First-principles data

According to HSE06, BaSO4 (space group Imma, #74) has a mean atomic volume of 16 Å^3/atom. Experimentally, BaSO4 (Pnma) has a volume of 14.45 Å³/atom (diffraction). According to PBE+U, VCrCl4 (space group C2/c, #15) has a mean atomic volume of 25 Å^3/atom. At the r²SCAN level, Cu2RaSi2 (space group I4/mmm, #139) shows a mean atomic volume of 21 Å^3/atom. At the r2SCAN+rVV10 level, CdMg5As4 (space group P3m1, #156) shows a mean atomic volume of 21 Å^3/atom. According to r²SCAN, CuSc2Si3 (space group P6/mmm, #191) has a mean atomic volume of 16 Å^3/atom. According to r²SCAN, U2O2Se (space group P-3m1) has a mean atomic volume of 19 Å^3/atom. According to PBE, Li2Cs2GeO4 (space group P-1, #2) has a mean atomic volume of 18 Å^3/atom. In experiments on Li2Cs2GeO4 (P-1), the volume is 16.72 Å³/atom (diffraction). According to PBE, Zr3PdPt2Sn3 (space group Imm2) has a mean atomic volume of 22 Å^3/atom.